MgSnP₂C₂ (Pmm2) by DFT-PBEsol => density 3.368 g/cm³, mean distance to the nearest neighbour 1.968 Å, lattice constant a 2.629 Å, lattice constant b 5.055 Å, lattice constant c 8.493 Å, mean distance from the Sn site to its 6 nearest neighbours 2.767 Å
SrMn₂As₂ (P3̄m1) by DFT-PBEsol => largest spin moment on one atom 3.658 μB [lab value: ordered moment 3.6 μB (trigonal CaAl2Si2-type, for Mn, neutron diffraction)]
Hf₂Ti₃TaN₆ (Cm) by DFT (r2SCAN) => volume 10 Å³/atom
AlB₃N₂P₂ (P6̄m2) by DFT (LDA) => bulk modulus 79 GPa